Computed values

| Crystal | Space group | Case | experiment | Theory | Remark | Result |
|---|---|---|---|---|---|---|
| Li₃NbO₄ | I-42m, tetragonal | - | Li3NbO4 (C2/m): volume = 9.48 Å³/atom (300 K, diffraction) | optB86b-vdW | - | cell volume per atom 11.4 Å3/atom |
| TiTa4 | R-3m | - | - | EAM (force field) | - | arithmetic mean of the Voigt and Reuss shear moduli 61.40 GPa; aggregate Young's modulus Y (VRH) 164.2 GPa; C11 265.0 GPa; C12 127.5 GPa; C13 111.1 GPa; C33 278.5 GPa |
| GaAl₃As₃Bi | Pmm2, orthorhombic | - | - | r²SCAN | - | density 4.864 g cm⁻³; avg. NN distance rNN 2.507 Å; a 4.130 Å; lattice parameter b 4.132 Å; unit-cell parameter c 11.69 Å; average nearest-neighbor distance at the 4-coordinate Bi site 2.674 Å |
| Sr₂AsBr | R-3m, rhombohedral | - | - | PET-OMAD-S (machine-learned potential) | - | arithmetic mean of the Voigt and Reuss shear moduli 17.86 GPa; aggregate Young's modulus Y (VRH) 44.27 GPa; C11 59.02 GPa; C12 16.84 GPa; C13 17.02 GPa; C33 39.56 GPa |
| MgTiZnGa | Pmmm, orthorhombic | - | - | SCAN+rVV10 | - | density of states within about 0.2 eV of the Fermi energy 0.431 states/eV per atom; average Fermi velocity 4.624 10⁵ m/s |
| NiCo2Ga3 | P4/mmm | - | - | PET-OMat-S (machine-learned potential) | without LO-TO splitting | highest optical phonon frequency at Γ 234 cm⁻¹ |
| K2NiBr5 | I4mm | - | - | r²SCAN | - | bulk modulus K 15 GPa |
| rock-salt SnTe | Fm-3m | +2% uniaxial strain along [110] | unstrained SnTe (Fm-3m): volume = 31.11 Å³/atom (diffraction) | r²SCAN | - | cell volume per atom 32.6 Å3/atom |
| Mo₂Co₃Cu | P-6m2, hexagonal | - | - | r²SCAN | - | density 9.432 g cm⁻³; avg. NN distance rNN 2.572 Å; a 2.647 Å; unit-cell parameter c 12.54 Å; average nearest-neighbor distance at the 12-coordinate Cu site 2.590 Å |
| ZnSiPBi | I2₁2₁2₁, orthorhombic | - | - | HSE | - | cell volume per atom 24.2 Å3/atom |
| InGa₆As₅Sb₂ | Imm2, orthorhombic | - | - | PET-OMat-S (machine-learned potential) | - | cell volume per atom 26.3 Å3/atom |
| BaSr | P-6m2, hexagonal | - | - | GAM | - | formation enthalpy 0.02 eV atom⁻¹ |